| Formula | Symmetry | System | Method | Remark | Result | experimental value |
|---|---|---|---|---|---|---|
| CGeSn$_2$ | P3m1, No. 156 | - | PBEsol | - | mean density of states in a window of roughly ±0.2 eV centred on E$_F$ 0.269 states/eV per atom; Fermi-surface average of v$_F$ 4.483 10⁵ m/s | - |
| PdSSe | Pca2$_1$, No. 29 | +0.8% biaxial strain in the (001) plane | HSEsol | - | computed lowest direct band-gap energy E$_{dir}$ 1.101 eV | unstrained PdSSe (alloy, Pbca): band gap 0.65 eV |
| wurtzite AsGa | P6$_3$mc, No. 186 | +3.6% uniaxial strain along [11-20] | r2SCAN | - | volume per atom 23.2 Å^3/atom | unstrained AsGa (F-43m): volume 22.59 Å³/atom (diffraction) |
| AlAsInP | Pmm2, No. 25 | at 1 GPa | PBE | - | a-axis length 4.087 Å; b lattice parameter 4.117 Å; cell length c 5.815 Å; mass per unit volume 4.204 g cm⁻³; mean nearest-neighbour (NN) spacing 2.463 Å; shortest In–neighbor distance in the first coordination shell 2.564 Å | - |
| Al$_2$BiLaO$_6$ | R32, No. 155 | +2% biaxial strain in the (0001) plane | PBEsol | - | strain energy E$_s$ 11.25 meV atom⁻¹; half-trace of the in-plane stress tensor (compression negative) 8.131 GPa | - |
| CdGePAs | R3m | - | rev-vdW-DF2 | - | computed energy band gap 0.00 eV | - |
| SiSn | Cm, No. 8 | +1% biaxial strain in the (010) plane | PBEsol | - | volume per atom 27.1 Å^3/atom | - |
| GeHf$_3$N$_8$Si$_2$ | Pm, No. 6 | - | PET-OMAD-S (machine-learned potential) | - | formation energy -1.06 eV per atom | - |
| 27R-CSi | - | +2% uniaxial strain along [1-100] | EDIP (force field) | - | volume per atom 10.5 Å^3/atom | unstrained CSi (27-layer polytype, R3m): volume 10.34 Å³/atom (diffraction) |
| FeB-type TiSi | Pnma | - | BLYP | - | volume per atom 15.7 Å^3/atom | - |
| MnO$_3$Ti-II | - | - | MACE-MPA-0 (machine-learned potential) | not the ground state | volume per atom 11.5 Å^3/atom | MnO3Ti (R-3): volume 10.89 Å³/atom (diffraction) |
| Al$_3$Au | Pm$\bar{3}$m, No. 221 | - | PET-OMat-S (machine-learned potential) | - | volume per atom 16.4 Å^3/atom | - |
| CoFe$_2$Pt | Pmmm, No. 47 | - | MACE-MPA-0 (machine-learned potential) | - | polycrystalline shear modulus in the Voigt-Reuss-Hill approximation 69.37 GPa; VRH-averaged elastic modulus E 185.6 GPa | - |
| SrAg4Bi2 | R-3m | - | SevenNet-l3i5 (machine-learned potential) | without LO-TO splitting | highest-frequency Γ mode without LO–TO splitting 113 cm^-1 | - |
| H2CdO2 | P-3m1 | - | PBE+D3(BJ) | - | total (electronic + ionic) dielectric constant 8.0 | - |
| AlGa$_2$NP$_2$ | Imm2, No. 44 | at 20 GPa | HSE06@PBE | - | computed lowest direct band-gap energy E$_{dir}$ 1.390 eV | - |
| CdO$_3$Si | C2/m, No. 12 | at 6 GPa | r2SCAN | - | computed energy band gap 2.14 eV | CdO3Si (P21/c) at ambient pressure: band gap 5.1 eV (powder, 10 K, synchrotron UV-VUV luminescence excitation edge) |
| α-BMo | - | +2% uniaxial strain along [110] | PET-MAD-S 1.6 (machine-learned potential) | - | strain energy E$_s$ 5.546 meV atom⁻¹; applied uniaxial stress (σ > 0 for tension) 8.505 GPa | - |
| cubic AlP | - | +0.8% biaxial strain in the (111) plane | PBE | - | electron band mass 0.34 m_0 | - |
| AlIn$_2$P$_2$Sb | I$\bar{4}$m2, No. 119 | -0.75% biaxial strain in the (001) plane | PET-MAD-S 1.6 (machine-learned potential) | - | volume per atom 26.3 Å^3/atom | - |
| AlN | - | +2.4% biaxial strain in the (0001) plane | PBEsol | - | computed lowest direct band-gap energy E$_{dir}$ 3.611 eV | unstrained AlN (wurtzite, P63mc): band gap 6.2 eV (298 K) |
| BiPS$_4$ | Cmcm, No. 63 | - | LAK | - | volume per atom 27.3 Å^3/atom | BiPS4 (Ibca): volume 24.13 Å³/atom (diffraction) |
| GeO$_8$Zr$_3$ | P4/mmm, No. 123 | - | SevenNet-l3i5 (machine-learned potential) | - | lowest optical phonon frequency at Γ (imaginary shown as negative) -255.7 cm^-1 | - |
| C$_4$Ta$_2$TiV | C2/m, No. 12 | +2% uniaxial strain along [010] | PBEsol | - | longest V bond length in the first coordination shell 2.148 Å; mean transverse strain ε$_{trans}$ -0.452 % | - |